DFT results

Formula	Space group	Case	Functional	Remark	Result	experiment
ilmenite-type ZnTiO<sub>3</sub>	-	-	WC	-	hole mass (harmonic mean over directions) 1.406 m_e	-
trigonal B<sub>3</sub>PAsSb	P3m1, #156	-	DFT (PBE)	-	bulk modulus 125 GPa	-
TaSn	P63/mmc	-	MACE-MPA-0 (machine-learned potential)	-	volume 27.1 Å³ per atom	-
HfZrS4	P-3m1	-2.4% uniaxial strain along [1-100]	LDA (VWN)	-	electron effective mass 0.46 electron masses	-
trigonal VCo<sub>2</sub>Si<sub>6</sub>	P-3m1, #164	-	DFT (PBEsol)	-	density of states within about 0.2 eV of the Fermi level 0.386 states/eV per atom	-
tetragonal GeBiSbS<sub>4</sub>	I-4m2, #119	-	DFT-LDA	-	volume 22.8 Å³ per atom	-
rhombohedral PbCdSiTe<sub>4</sub>	R3m, #160	-	LAK	doubtful: it includes the strain energy of another functional's geometry	formation energy 0.05 eV per atom	-
WN	C2/m	-	DFT (PBEsol)	-	shortest distance from W to another atom 2.065 Å	-
hexagonal WReS<sub>4</sub>	P-6m2, #187	external pressure of 6 GPa	rSCAN	-	magnetic moment 0.10 μB per atom	-
hexagonal TaN	P-6m2, #187	lattice parameters set to WN values	DFT (PBE)	-	mean distance to the nearest neighbour 2.205 Å; mean distance from the Ta site to its 6 nearest neighbours 2.205 Å	-
cubic Mo<sub>4</sub>InSe<sub>8</sub>	F-43m, #216	-	DFT (PBE)	doubtful: the average over energy may be far from the value at the Fermi level itself, and can even change the other way	density of states within about 0.4 eV of the Fermi level 0.392 states/eV per atom	-
rhombohedral Ca<sub>2</sub>Hg<sub>3</sub>Ge	R-3m, #166	uniaxial strain ε = +1% along [11-20]	DFT (PBEsol)	-	volume 22.6 Å³ per atom	-
zinc blende FeN	F-43m, #216	biaxial ε<sub>∥</sub> = +2.4%, (001) plane	DFT (PBEsol)	-	volume 9.3 Å³ per atom	unstrained FeN (F-43m): volume 9.99 Å³/atom (diffraction)
Ag	-	-	DFT (PBEsol)	-	density 10.73 g/cm³; mean distance to the nearest neighbour 2.869 Å; lattice constant a 4.057 Å; mean distance from the Ag site to its 12 nearest neighbours 2.869 Å	density 10.5 g/cm³ (cubic close-packed), a = 4.086 Å (298 K)
tetragonal AlGa<sub>2</sub>P<sub>3</sub>	I-4m2, #119	biaxial ε<sub>∥</sub> = +3%, (001) plane	DFT (PBEsol)	-	strain normal to the (001) plane -2.900 %	-
Zr9Fe7Ga14	Fm-3m	-	DFT (PBE)	-	largest spin moment on one atom 0.000 μB	-
cubic RbNbF<sub>3</sub>	Pm-3m, #221	-	r2SCAN meta-GGA	doubtful: a missing or small moment may come from starting with too little spin, or none	computed band gap 0.00 eV	-
lonsdaleite Si	-	-	CHGNet 0.3.0 (machine-learned potential)	-	shear modulus (Hill average) 46.93 GPa; Young's modulus (Hill average) 118.9 GPa; energy relative to the diamond structure -0.460 meV/atom; Poisson's ratio (Hill average) 0.267; Vickers hardness (empirical estimate) 7.087 GPa; longitudinal speed of sound in a polycrystal 8.017 km/s	Si (Fd-3m): shear modulus 66.6 GPa (isotropic aggregate from single-crystal elastic data), Young's modulus 170 GPa, Poisson's ratio 0.23 (substrate), longitudinal speed of sound 9.05 km/s; Si (cubic, Fd-3m): Knoop hardness 1150 kgf/mm² (298 K)
cubic TlCaCl<sub>3</sub>	Pm-3m, #221	lattice parameters set to CsCaCl<sub>3</sub> values	DFT (PBE)	-	Poisson's ratio (Hill average) 0.274; longitudinal speed of sound in a polycrystal 3.146 km/s; transverse speed of sound in a polycrystal 1.754 km/s; elastic Debye temperature 181.5 K	-
rhombohedral ordered CsBa<sub>1.5</sub>Sr<sub>1.5</sub>	R3m, #160	-	AM05	-	density of states within about 0.2 eV of the Fermi level 1.283 states/eV per atom	-
monoclinic ordered Sn<sub>0.25</sub>Si<sub>0.75</sub>O<sub>2</sub>	C2, #5	-	SevenNet-l3i5+D3(BJ) (machine-learned potential)	-	bulk modulus 17 GPa	-
monoclinic ZrO<sub>2</sub>	P2<sub>1</sub>/c, #14	+3% biaxial (001) strain at constant perpendicular cell length	DFT (PBEsol)	doubtful	electron effective mass 1.58 electron masses	-
In5GaTe2Se4	P3m1	+1% uniaxial strain along [11-20]	PBE+D3(BJ)	doubtful: the gap is so narrow that the bands may be crossed or inverted	computed smallest direct gap 0.176 eV	-
trigonal Ni<sub>2</sub>In<sub>3</sub>	P-3m1, #164	biaxial ε<sub>∥</sub> = +1%, (0001) plane	DFT (PBE)	-	lowest optical phonon at the zone centre (negative if imaginary) 101.6 cm⁻¹	-